First-principles data

| Crystal | Symmetry | System | Method | Remark | Result | measured |
|---|---|---|---|---|---|---|
| triclinic LiH4CoO4 | P-1, No. 2 | - | optB86b-vdW | doubtful | electron effective mass 1.88 m_e | - |
| InSbSeTe2 | R3m | -3% biaxial strain in the (0001) plane | PET-MAD-S 1.6+D3(BJ) (machine-learned potential) | - | energy relative to the unstrained cell 13.84 meV/atom; mean in-plane stress, positive in tension -2.510 GPa | - |
| YSc | P-6m2 | -2.4% biaxial strain in the (0001) plane | SCAN | - | volume 27.9 Å³/atom | - |
| cubic cobalt aluminide | Pm-3m, No. 221 | at the lattice parameters of RuAl | PBEsol | - | elastic constant C44 89.97 GPa; largest spin moment on one atom 0.000 μB; Poisson's ratio (Hill average) 0.198; longitudinal speed of sound in a polycrystal 5.846 km/s; transverse speed of sound in a polycrystal 3.587 km/s; elastic Debye temperature 498.1 K | unstrained CoAl (Pm-3m): Debye temperature 630 K (calorimetric, adiabatic low-temperature calorimetry) |
| orthorhombic NbMoO5 (niobium molybdenum oxide) | Amm2, No. 38 | -1.5% (001) biaxial strain | PBE | doubtful | magnetic moment 0.04 μB/atom | - |
| orthorhombic Mn-Fe-Ni compound MnFeNi6 | Cmmm, No. 65 | - | LDA | - | magnetic moment 1.14 μB/atom | - |
| L12 PdAu3 | Pm-3m | - | LDA | - | volume 16.0 Å³/atom | - |
| SiNb3C2N2 | P-6m2 | - | LDA | - | density of states within about 0.2 eV of the Fermi level 0.344 states/eV per atom | - |
| Th3Tl5 | Cmcm | +0.5% biaxial strain in the (001) plane | r²SCAN | - | lattice constant a 10.41 Å; lattice constant b 8.445 Å; lattice constant c 10.43 Å; density 12.45 g/cm³; mean distance to the nearest neighbour 3.169 Å; shortest distance from Th to its first shell of neighbours 3.147 Å | - |
| ZrHfSe2Te2 | - | sheet, on the lattice of ZrTiSe2Te2 | WC | doubtful | work function 4.80 eV | - |
| hexagonal Au-Ag compound AuAg | P63/mmc, No. 194 | - | rSCAN | doubtful: it includes the strain energy of another functional's geometry | formation energy 0.16 eV/atom | Ag0.5Au0.5 (alloy, Fm-3m): formation enthalpy -0.95 kcal/mol (solid solution) |
| monoclinic Ti6C5 (titanium carbide) | C2/m, No. 12 | - | LDA | doubtful: it includes the strain energy of another functional's geometry | formation energy -0.92 eV/atom | - |